DFT results

MgZn2O3 in No. 44, external pressure of 20 GPa by r2SCAN => electron effective mass 0.29 m_0
Hg4SeTe3 in R3m by MACE-MPA-0+D3(BJ) (machine-learned potential) => bulk modulus B 39 GPa
brookite (TiO2), shear strain of +3.6% between the [010] and [001] directions by LDA => energy difference ΔE with respect to the unstrained lattice 4.230 meV per atom, shear stress component 3.600 GPa
In3SbPAs in P3m1 by PET-OMAD-S+D3(BJ) (machine-learned potential) => lowest optical-branch frequency at the BZ center (negative for an imaginary mode) 29.40 cm-1
cubic CsGeI3 in No. 221 by PBEsol => average volume per atom 39.8 Å3/atom [lab value: CsGeI3 (R3m): volume 42.79 Å³/atom (293 K, diffraction)]
wurtzite InAs in No. 186 by PBE => average volume per atom 29.4 Å3/atom [lab value: InAs (F-43m): volume 27.79 Å³/atom (diffraction)]
Si5C3Ge2 in No. 44, +2% (001) biaxial strain by PBEsol => average DOS within approximately ±0.2 eV of the Fermi level 0.145 states/eV per atom, energy difference ΔE with respect to the unstrained lattice 7.321 meV per atom, avg. in-plane stress (+ = tension) 4.524 GPa
Cs2PbSe3 in No. 12 by MACE-MPA-0+D3(BJ) (machine-learned potential) (remark: without LO-TO splitting) => highest phonon wavenumber at q = 0 (without LO–TO splitting) 202 cm-1
AlB3N4 in Amm2, at 0.5 GPa by rVV10 => first-shell N bond distance (max.) 1.669 Å, (V − V0)/V0 -1.358 %
MgSc4CdAl2 in No. 166 by PET-OMat-S (machine-learned potential) => lowest optical-branch frequency at the BZ center (negative for an imaginary mode) 88.20 cm-1
Cu3Zn2Al5 in Cm, -2.4% uniaxial strain along [001] by LDA => average volume per atom 13.9 Å3/atom
rock-salt HfN in Fm-3m, +1.2% biaxial strain in the (001) plane by PET-OMat-S (machine-learned potential) => lowest optical-branch frequency at the BZ center (negative for an imaginary mode) 445.3 cm-1
Si2GeC in P63mc, +1.5% biaxial strain in the (0001) plane by PBE => density of states at the Fermi energy 0.176 states/eV per atom, energy difference ΔE with respect to the unstrained lattice 3.733 meV per atom, avg. in-plane stress (+ = tension) 2.873 GPa
1T-HfS2 by optB88-vdW (remark: without LO-TO splitting) => highest phonon wavenumber at q = 0 (without LO–TO splitting) 329 cm-1 [lab value: highest zone-centre phonon 337.4 cm⁻¹ (1T, single crystal, 300 K, Raman scattering)]
Bi2Sb2Se3Te3 in No. 6 by HSE06 => calculated direct gap Eg,dir 0.442 eV
PtCu2 in No. 164 by r2SCAN => heat of formation -0.12 eV atom⁻¹
Ca2NiWO6 in No. 87 by r2SCAN => heat of formation -2.62 eV atom⁻¹
ZrAg2 in No. 139 by PBEsol => heat of formation -0.10 eV atom⁻¹
B20 RuSi by PET-OMat-S (machine-learned potential) => average volume per atom 13.3 Å3/atom
Ge3SiO8 in C2/m, -1.6% uniaxial strain along [001] by PBEsol => harmonic mean of the directional hole effective masses 1.328 m_0, energy difference ΔE with respect to the unstrained lattice 1.583 meV per atom, tension-positive uniaxial stress -3.292 GPa
PdHfO3 in No. 148, under uniaxial strain of +2% in the [0001] direction by r2SCAN => average DOS within approximately ±0.2 eV of the Fermi level 1.041 states/eV per atom, energy difference ΔE with respect to the unstrained lattice 1.924 meV per atom, tension-positive uniaxial stress 2.552 GPa
HfWTi2O8 in No. 25, +0.75% (001) biaxial strain by r2SCAN => average DOS within approximately ±0.4 eV of the Fermi level 0.139 states/eV per atom
double perovskite ScPb2SbO6 by LDA (remark: doubtful: it includes the strain energy of another functional's geometry) => heat of formation -1.97 eV atom⁻¹
TaMo7 in No. 12 by LDA => average volume per atom 15.2 Å3/atom